Computed values

At the rVV10 level, orthorhombic Ba₆ZrSe₅S₃ (Fmm2) (remark: doubtful: it includes the strain energy of another functional's geometry) shows a mixing energy relative to Ba₆ZrS₈ and Ba₆ZrSe₈ in the Fm-3m structure of 11.06 meV per atom.
At the hybrid DFT (HSE06) level, rhombohedral Ti₂GaN (R-3m) (external pressure of 10 GPa) shows a DOS near EF (about ±0.2 eV) of 0.271 states/eV per atom and a Fermi velocity averaged over the Fermi surface of 4.685 10⁵ m/s.
At the HSEsol level, monoclinic SbTe₅ (P2/m) ((001) in-plane biaxial strain of +3%) shows a V/N of 31.8 Å^3/atom.
According to MS2, tetragonal SrMg₂H₆ (P4/mmm) (remark: doubtful) has an effective mass of electrons of 0.49 m0.
At the DFT (PBEsol) level, tetragonal MgIrGa (I4mm) shows a V/N of 15.0 Å^3/atom.
At the DFT (r2SCAN) level, monoclinic In₂Ga₂AsP₂Sb (P2) (external pressure of 1.5 GPa) shows a lattice parameter a of 5.832 angstrom, a b-axis lattice constant of 5.890 angstrom, a unit cell dimension c of 5.845 angstrom, a density of 5.191 g/cm³, an average nearest-neighbor distance of 2.473 angstrom and a shortest center-to-vertex distance in the As coordination polyhedron of 2.481 angstrom.
According to DFT (r2SCAN), Nb2W2TiC5 (P3m1) has a density of 10.07 g/cm³, an average nearest-neighbor distance of 2.197 angstrom, a lattice parameter a of 2.986 angstrom, a unit cell dimension c of 14.13 angstrom and an average distance from the Ti site to its 6 nearest neighbors of 2.218 angstrom.
At the r²SCAN+D3(BJ)-ATM level, rhombohedral Ba₂CuO₂F (R-3m) (remark: without LO-TO splitting) shows a top zone-centre optical mode of 644 cm⁻¹.
At the hybrid DFT (HSE06) level, NbWRu6Si4 (I4/mmm) shows a DOS near EF (about ±0.4 eV) of 0.346 states/eV per atom.
At the LAK level, Ba3Mg2Cu2As4 (P-3m1) (remark: doubtful: it includes the strain energy of another functional's geometry) shows a formation energy per atom of -0.93 eV per atom.
At the DFT (PBEsol) level, diamond-structure Pb shows a DOS near EF (about ±0.4 eV) of 0.299 states/eV per atom and a highest zone-center phonon frequency of the computed cell of 113.6 cm⁻¹.
According to hybrid DFT (HSE06), monoclinic ScGaO₃ (C2/m) has a calculated E_gap of 3.89 eV.
At the WC level, orthorhombic Sc₃GeTe₂ (Immm) (remark: doubtful: it includes the strain energy of another functional's geometry) shows a formation energy per atom of -1.13 eV per atom.
At the DFT (PBEsol) level, Ba4Hf3O10 (I4/mmm) (at 2 GPa) shows a lowest q = 0 optical phonon frequency ν_opt (minus sign if imaginary) of 50.38 cm⁻¹, a mean clamped-ion dielectric constant of 4.632, a mean long-wavelength refractive index of 2.152 and a birefringence (ne − no) of 0.011.
According to rMS-RPBEl, rhombohedral K₃YI₆ (R-3) (remark: doubtful) has an effective mass of electrons of 3.98 m0.
According to hybrid DFT (HSE06), trigonal CsKPdC₂ (P3m1) (remark: without LO-TO splitting) has a top zone-centre optical mode of 1911 cm⁻¹.
According to hybrid DFT (HSE06), SrC2-II (C2/c) has a calculated minimum direct energy gap of 3.810 eV.
At the PBEsol+DMFT level, rhombohedral NbS₂ (R-3m) shows a maximum long-time d-shell magnetic moment in the paramagnetic phase of 0.155 μB, a largest instantaneous d-electron local moment of 1.676 μB and an effective mass enhancement of 1.113.
According to DFT (r2SCAN), YGaO2Se (P4mm) has an effective mass of electrons of 0.23 m0.
According to PBEsol+DMFT, hexagonal Ta₄Ti₃ (P6/mmm) has a maximum long-time d-shell magnetic moment in the paramagnetic phase of 0.229 μB, a largest instantaneous d-electron local moment of 1.634 μB and an effective mass enhancement of 1.109.
At the rev-vdW-DF2 level, monoclinic Sn₂Te₃ (C2/m) shows a V/N of 31.9 Å^3/atom.
At the hybrid DFT (HSE06) level, CrPb2 (P6222) (remark: not the ground state) shows a calculated E_gap of 0.00 eV.
At the PBEsol+D3 level, trigonal Ga₂AlP₂Sb (P3m1) (external pressure of 3 GPa) (remark: doubtful: the gap is so narrow that the bands may be crossed or inverted) shows a calculated E_gap of 0.02 eV.
At the DFT (r2SCAN) level, rhombohedral CaBi₂TiO₆ (R3) shows a formation energy per atom of -2.30 eV per atom.
According to DFT (r2SCAN), tetragonal YPt₂Li (I4/mmm) (using the YPt₂Cu cell parameters) has an average nearest-neighbor distance of 2.863 angstrom and an average distance from the Li site to its 12 nearest neighbors of 2.883 angstrom.
At the AM05 level, tetragonal Ti₅Ru (P4/mmm) shows a formation energy per atom of -0.21 eV per atom.
According to TM, triclinic RbCdIrBrCl₅ (P1) has a formation energy per atom of -1.10 eV per atom.
At the revTPSS level, tetragonal Sr₂YLaIr (P4/mmm) shows a formation energy per atom of 0.11 eV per atom.
At the DFT (r2SCAN) level, monoclinic CaV₂O₆ (C2/m) (ε_[001] = +1%, uniaxial) shows a b-axis lattice constant of 3.628 angstrom, a unit cell dimension c of 7.203 angstrom, a density of 3.083 g/cm³, an average nearest-neighbor distance of 1.775 angstrom, a shortest center-to-vertex distance in the O coordination polyhedron of 1.621 angstrom and a d_max from O to its first coordination shell of 1.992 angstrom. Experiment gives CaV2O6 (C2/m) a = 10.049, b = 3.671, c = 7.033 Å (powder XRD, on the paper's own axes).
At the DFT (r2SCAN) level, monoclinic ordered Ge₀.₂₅Si₀.₇₅ (Cm) shows a lattice parameter a of 12.88 angstrom, a b-axis lattice constant of 3.885 angstrom, a unit cell dimension c of 6.727 angstrom, a density of 3.143 g/cm³, an average nearest-neighbor distance of 2.366 angstrom and a β angle of the conventional unit cell of 100.0 deg.
At the vdW-DF-cx level, body-centered cubic Nb ((001) in-plane biaxial strain of -1%) shows a V/N of 17.5 Å^3/atom. Experimentally, unstrained Nb (Im-3m) has a volume of 18.56 Å³/atom (diffraction).
At the GFN1-xTB (tight binding) level, monoclinic ordered PbSe₀.₈Te₀.₂ (C2/m) (ε_[001] = +1.5%, uniaxial) shows a V/N of 26.8 Å^3/atom.